Cl3 Pu1, nanosheet
functional: DFT-r2SCAN
highest spin moment of any atom: 4.708 μ_B

Cu6 Mn1 Se8 W1 (space group #115)
functional: vdW-DF2
highest spin moment of any atom: 2.940 μ_B

Al1 In2 P3 (space group #4), neutral In vacancy (VIn) (site 1 of 2), 24-site supercell
functional: DFT-r2SCAN
highest spin moment of any atom: 0.306 μ_B

ordered BaZr0.5Ti0.5N2 (space group #99), C at the N position (CN) (next to 1 Zr), on 1 of 16 sublattice sites
functional: r2SCAN+rVV10
highest spin moment of any atom: 0.336 μ_B

BaY2O4 (space group Fd-3m), neutral Y interstitial, 28-atom cell
functional: DFT-r2SCAN
highest spin moment of any atom: 0.085 μ_B

Cr1 F1 Li2 O2 (space group #164)
functional: DFT-r2SCAN
remark: not the ground state
highest spin moment of any atom: 2.581 μ_B

(11-20)-oriented Er1 O2 Rb1 surface (space group #166), thickness t = 3.4 Å
functional: r2SCAN+SOC
highest spin moment of any atom: 2.849 μ_B

(11-20)-oriented Cl6 Cr1 Na1 Tl2 surface (space group #164), thickness t = 13.8 Å
functional: DFT-r2SCAN
highest spin moment of any atom: 2.817 μ_B

CaTi2O4-type MgCr2O4
functional: DFT-r2SCAN
remark: not the ground state
highest spin moment of any atom: 2.552 μ_B
measured: MgCr2O4 (I41/amd): ordered moment 2.08 μB (for Cr, neutron diffraction)

PbCo2F6 (space group P-31m)
functional: DFT-PBEsol
highest spin moment of any atom: 2.559 μ_B

(11-20)-oriented Mn1 O6 Sb2 surface (space group #162), thickness t = 10.4 Å
functional: r2SCAN+rVV10
highest spin moment of any atom: 4.432 μ_B

(100)-oriented Cu1 O6 Ta2 surface (space group #2), thickness t = 3.6 Å
functional: DFT-r2SCAN
remark: not the ground state
highest spin moment of any atom: 0.684 μ_B

MgV2O5 (space group Cmcm)
functional: DFT-PBEsol
highest spin moment of any atom: 0.739 μ_B

(100)-oriented Os2 Pu1 Si2 surface (space group #139), thickness t = 4.1 Å
functional: DFT (LDA)
remark: doubtful: the result may have an error that comes from the set-up or the analysis
highest spin moment of any atom: 4.534 μ_B

Br1 H4 P1 (space group #129), neutral interstitial H (H_{i}), 48-site supercell
functional: SCAN+rVV10
remark: doubtful: differences from other cells or methods may come from unequal k-meshes, smearings or other settings
highest spin moment of any atom: 0.316 μ_B

(001)-oriented F6 Mo1 Na1 surface (space group #225), thickness t = 4.2 Å
functional: SCAN+rVV10
highest spin moment of any atom: 0.846 μ_B